DFT results

We ran SevenNet-l3i5 (machine-learned potential) on double perovskite barium zinc tungstate and found that its average volume per atom is 14.1 A^3/atom. When Ba2ZnWO6 (Fm-3m) is measured, the volume is 13.37 Å³/atom (diffraction).

We ran HSE06 on SnGaSiN3 in Cc and found that its calculated energy band gap is 2.63 eV.

We ran r2SCAN on Mn6SiGeC2 in I-42m (under biaxial strain of +3% in the (001) plane, other dimensions fixed) and found that its average DOS within approximately ±0.2 eV of the Fermi level is 0.446 states/eV per atom, its spin polarization around the Fermi energy is -2.08 %, its largest local spin magnetic moment μ_spin is 3.261 μB, its E(ε) − E(0) is 25.46 meV/atom and its ⟨σ_∥⟩ (tension positive) is 10.68 GPa.

We ran MACE-MPA-0 (machine-learned potential) on AgZnGaSe3 in Cm and found that its heat of formation is -0.54 eV atom⁻¹.

We ran PET-OMat-S (machine-learned potential) on LaCoSiP in P4/nmm and found that its average volume per atom is 18.8 A^3/atom.

We ran rVV10 on Bi4Te2S in R-3m and found that its average volume per atom is 33.9 A^3/atom.

When Lu2RuIr in Fm-3m is calculated with PBEsol, the average DOS within approximately ±0.2 eV of the Fermi level is 0.433 states/eV per atom, the ⟨v_F⟩ is 7.861 10⁵ m/s, the Poisson's ratio ν_H in the Hill approximation is 0.298, the longitudinal acoustic velocity (polycrystalline average) is 4.097 km s⁻¹, the v_t (polycrystal) is 2.197 km s⁻¹ and the Debye temperature Θ_D from the average sound velocity is 279.1 K.

We ran EAM (force field) on Ti3Pd4 in I4/mmm (remark: without LO-TO splitting) and found that its ω_max(Γ) is 255 cm⁻¹.

We ran PBEsol on AlB2NSb2 in P3m1 and found that its C33 is 255.1 GPa, its C44 is 49.55 GPa, its Poisson's ratio ν_H in the Hill approximation is 0.240, its longitudinal acoustic velocity (polycrystalline average) is 6.095 km s⁻¹, its v_t (polycrystal) is 3.564 km s⁻¹ and its Debye temperature Θ_D from the average sound velocity is 470.1 K.

We ran PBEsol on AlAsO4 in P1 and found that its calculated energy band gap is 1.55 eV.

We ran vdW-DF2 on YCu2O4 in I41/a ((001)-plane biaxial strain: -1.5%) and found that its average DOS within approximately ±0.4 eV of the Fermi level is 0.377 states/eV per atom, its spin polarization around the Fermi energy is 28.87 % and its largest local spin magnetic moment μ_spin is 0.247 μB.

When Rh7Ag in Fm-3m ((001)-plane biaxial strain: -1.2%) is calculated with GFN1-xTB (tight binding), the E(ε) − E(0) is 3.119 meV/atom and the ⟨σ_∥⟩ (tension positive) is -3.032 GPa.

When BaSrZr2O6 in Imm2 (uniaxial strain ∥ [100]: +1%) is calculated with AM05, the calculated energy band gap is 3.42 eV.

We ran r2SCAN on Mn2FeCo in Amm2 ((001)-plane biaxial strain: +0.5%) and found that its longest Co–neighbour distance in the first coordination sphere is 2.501 Å and its out-of-plane strain normal to (001) is -0.373 %.

When CuNb2O6 in C2/m is calculated with PBE0 (remark: not the ground state), the largest local spin magnetic moment μ_spin is 0.788 μB.

We ran HISS on Ba2In3GaO8 in P3 and found that its calculated E_g (direct) is 3.932 eV.